Simulation summary

[SevenNet-0 (machine-learned potential)] lutetium niobate (LuNbO4) in P21/c: shear modulus (Hill average) = 77.47 GPa, Young's modulus (Hill average) = 202.6 GPa, Poisson's ratio (Hill average) = 0.308, longitudinal speed of sound in a polycrystal = 6.297 km/s, transverse speed of sound in a polycrystal = 3.318 km/s, elastic Debye temperature = 469.1 K
[HSE06 hybrid DFT] BaLaZn2Sn2 in P-3m1, on the lattice of BaSrZn2Sn2: calculated band gap = 0.00 eV
[HSE06 hybrid DFT] Cd3SeTe2 in P63mc (remark: doubtful: it includes the strain energy of another functional's geometry): formation energy = -0.62 eV per atom
[rSCAN] As4Se5 in P21/m, at 3 GPa: calculated smallest direct gap = 1.317 eV
[DFT (PBEsol)] defect chalcopyrite ZnGa2Se4 in I-4: volume = 23.5 Å³ per atom
[PET-OMat-S (machine-learned potential)] HfTa2O4 in I41/amd (remark: doubtful: this method may have relaxed the cell to another structure than the given one): lowest optical phonon at the zone centre (negative if imaginary) = -234.6 cm⁻¹
[DFT (PBEsol)] AlCaNi3Zn in P2/m: volume = 14.5 Å³ per atom
[DFT (PBEsol)] AuPd2Zn3 in P4/mmm: bulk modulus = 157 GPa
[DFT-LDA] fcc silver, biaxial ε_∥ = -0.75%, (110) plane: density of states within about 0.2 eV of the Fermi level = 0.254 states/eV per atom, mean Fermi velocity = 14.42 10⁵ m/s, Drude plasma energy (mean over directions) = 9.390 eV, resistivity times mean free path, ρλ (mean over directions) = 8.137 10⁻¹⁶ Ω m², energy relative to the unstrained cell = 1.002 meV/atom, mean in-plane stress, positive in tension = -1.529 GPa; vs measured: unstrained Ag (Fm-3m): plasma energy 9.1 eV (Drude model parameter)
[MACE-MPA-0 (machine-learned potential)] CuNiRhTa in I-4m2 (remark: without LO-TO splitting): highest zone-center phonon = 207 cm⁻¹
[HSE12s] ZrTa3Si2Ge2Te4 in Fmm2 (remark: doubtful: it includes the strain energy of another functional's geometry): energy of mixing from ZrTa3Si4Te4 and ZrTa3Ge4Te4 in the I4mm structure = 4.547 meV/atom
[SG4] Ag2Au4Ca in I4/mmm: formation energy = -0.30 eV per atom
[DFT (PBEsol)] AsMg2Pd3 in R-3m (remark: without LO-TO splitting): highest zone-center phonon = 310 cm⁻¹
[DFT-LDA] calcium chromate (CaCrO4) in I41/amd, at 10 GPa: calculated band gap = 2.18 eV
[HSE06 hybrid DFT] AsBaF in Cmcm: shear modulus (Hill average) = 25.30 GPa, Young's modulus (Hill average) = 64.20 GPa, Poisson's ratio (Hill average) = 0.269, longitudinal speed of sound in a polycrystal = 3.897 km/s, transverse speed of sound in a polycrystal = 2.192 km/s, elastic Debye temperature = 250.7 K
[Stillinger-Weber (force field)] 4H-zinc sulfide in P63mc, biaxial ε_∥ = +1.2%, (0001) plane: volume = 20.0 Å³ per atom; vs measured: unstrained ZnS (4-layer polytype, P63mc): volume 19.81 Å³/atom (diffraction)
[DFT (PBEsol)] BiIn2Sb in I-42d: calculated band gap = 0.00 eV
[HSE06 hybrid DFT] HgSeSn4Te4 in I4mm: density of states within about 0.2 eV of the Fermi level = 0.220 states/eV per atom
[vdW-DF3-opt2] Bi3InSe6 in R3m: volume = 28.0 Å³ per atom
[DFT (PBEsol)] Cd4HgMgSe5Te in Cm: hole mass (harmonic mean over directions) = 0.142 m_e, shear modulus (Hill average) = 14.02 GPa, Young's modulus (Hill average) = 38.38 GPa, Poisson's ratio (Hill average) = 0.368, longitudinal speed of sound in a polycrystal = 3.428 km/s
[HSE06 hybrid DFT] Nb4Cu3 in P6/mmm: density of states within about 0.2 eV of the Fermi level = 0.682 states/eV per atom
[r2SCAN meta-GGA] As2In4NP in P-4m2 (remark: without LO-TO splitting): highest zone-center phonon = 392 cm⁻¹
[DFT (PBEsol)] Ir4Bi4TeSe3 in R3 (remark: without LO-TO splitting): highest zone-center phonon = 211 cm⁻¹
[PET-OMat-S (machine-learned potential)] BGa2InP4 in Cm: formation energy = -0.18 eV per atom